Calculated properties

OFR2 predicts that WCrFeAl [F-43m] has a mean density of states in a window of roughly ±0.4 eV centred on EF of 0.825 states/eV per atom, a spin polarisation in the vicinity of the Fermi level of -64.19 % and a largest local magnetic moment (spin contribution) of 0.796 μ_B.

DFT (r2SCAN) predicts that Pd substituting for Rh (site 1 of 2) in trigonal Pt7Rh4Ru [P-3m1, trigonal] (25% Pd-doped) has a mean density of states in a window of roughly ±0.4 eV centred on EF of 1.450 states/eV per atom.

hybrid DFT (HSE06) predicts that tetragonal CoNi12Rh3 [P4/mmm, tetragonal] has a formation energy from the elements of -0.10 eV per atom.

Experimentally, bulk GaO4Ta (P2/c) has a band gap of 4.61 eV (powder, diffuse reflectance). DFT (r2SCAN) gives the (010) face of wolframite-type GaO4Ta [P2/c, monoclinic] (16.7 Å thick layer) a computed electronic band gap of 3.83 eV.